Computed values

Ge1 Pd2 Ru2 Si3 [Pm] by DFT-PBE -> mean atomic volume 14.5 Å³ per atom
Fe2CoPd [P4/mmm], -3.6% uniaxial strain along [001] by DFT-PBEsol -> mean atomic volume 12.0 Å³ per atom
ScInN2 [P3m1], -1.5% biaxial strain in the (0001) plane by DFT-PBE -> mean atomic volume 15.2 Å³ per atom
C2 Ta1 Zr1 [R3̄m] by optB86b-vdW -> mean atomic volume 11.9 Å³ per atom
RbKCa2F6 [Fm-3m] by DFT-PBEsol -> mean atomic volume 17.3 Å³ per atom
Ga2 In1 P3 [I4̄m2], -2.4% [100] uniaxial strain by DFT-PBEsol -> mean atomic volume 21.5 Å³ per atom
Ir11Ni [P-6m2] by DFT-r2SCAN -> mean atomic volume 14.0 Å³ per atom
Al2 Cu1 Rh1 [P4mm], (001) in-plane biaxial strain of +2% by DFT-PBE -> mean atomic volume 14.4 Å³ per atom
O8 Si3 Zr1 [P2/m] by MACE-MPA-0 (machine-learned potential) -> mean atomic volume 9.2 Å³ per atom
spinel Mn ferrite [Fd3̄m] by MACE-MPA-0 (machine-learned potential) -> mean atomic volume 11.8 Å³ per atom; vs observed: volume 10.96 Å³/atom (diffraction)
Bi2TiAlO6 [Fm-3m] by DFT-PBE -> mean atomic volume 11.7 Å³ per atom
Mo1 S2 Se2 Ti1 [P3m1] by rev-vdW-DF2 -> mean atomic volume 19.5 Å³ per atom
ThTi₂O₆ (thorium titanate) [C2/m], +2% [001] uniaxial strain by DFT-PBEsol -> mean atomic volume 12.8 Å³ per atom; vs observed: unstrained ThTi2O6 (C2/m): volume 12.84 Å³/atom (diffraction)
In7 P1 [P6̄m2] by PET-MAD-S 1.6 (machine-learned potential) (remark: doubtful: it relaxed to a cell whose proportions differ from the given one's by over 8%) -> mean atomic volume 25.1 Å³ per atom
TiNbGe2 [Cmmm], -0.5% biaxial strain in the (001) plane by DFT-r2SCAN -> mean atomic volume 16.3 Å³ per atom
N2 Ti1 Zr1 [R3̄m] by DFT-PBE -> mean atomic volume 11.0 Å³ per atom
tetragonal CsPb₂Cl₅, at a pressure of 1 GPa by DFT-PBE -> mean atomic volume 29.1 Å³ per atom; vs observed: CsPb2Cl5 (I4/mcm) at ambient pressure: volume 30.19 Å³/atom (223 K, diffraction)
cubic cesium tin tribromide [Pm3̄m] by DFT-PBEsol -> mean atomic volume 38.6 Å³ per atom
C3 Mo2 N1 Zr2 [R3̄m] by PET-MAD-S 1.6 (machine-learned potential) -> mean atomic volume 11.6 Å³ per atom
Ag2 Al1 Co2 Ga1 O6 [Pmm2], (001) in-plane biaxial strain of +1.2% by DFT-PBE (remark: not the ground state) -> mean atomic volume 11.8 Å³ per atom
Co1 La1 Mn1 [Imma], (001) in-plane biaxial strain of +1.5% by PET-OMat-S (machine-learned potential) -> mean atomic volume 17.6 Å³ per atom
LiRhAl2 [Fm-3m] by optB88-vdW -> mean atomic volume 13.7 Å³ per atom; vs observed: volume 13.35 Å³/atom (diffraction)
hcp manganese metal, at a pressure of 6 GPa by PET-OMat-S (machine-learned potential) -> mean atomic volume 10.4 Å³ per atom; vs observed: Mn (I-43m) at ambient pressure: volume 12.21 Å³/atom (298 K, diffraction)
Mo3 S8 W1 [Pmm2] by GFN1-xTB (tight binding) (remark: doubtful: it relaxed to a cell whose proportions differ from the given one's by over 8%) -> mean atomic volume 17.6 Å³ per atom
Co1 Nb1 Si1 [P6̄2m] by DFT-r2SCAN -> mean atomic volume 13.2 Å³ per atom
Ru1 Te1 Ti1 [F4̄3m], (111) in-plane biaxial strain of +3% by DFT-PBE -> mean atomic volume 19.8 Å³ per atom
CoNiSi4 [R-3m], +2% biaxial strain in the (10-10) plane by GFN1-xTB (tight binding) -> mean atomic volume 14.5 Å³ per atom
4H-GeC [P63mc], started as P63mc by GFN1-xTB (tight binding) -> mean atomic volume 12.4 Å³ per atom
Ge1 N8 Si5 [Cc], -0.8% [100] uniaxial strain by DFT-PBEsol -> mean atomic volume 10.8 Å³ per atom
luzonite AlGa3As4 [P-43m] by DFT (LDA) -> mean atomic volume 22.2 Å³ per atom
Cd1 Mg1 S1 Te1 [P3m1] by PET-OMAD-S (machine-learned potential) -> mean atomic volume 28.4 Å³ per atom
ZrSnSSe3 [P3m1], +2.4% biaxial strain in the (0001) plane by rev-vdW-DF2 -> mean atomic volume 25.9 Å³ per atom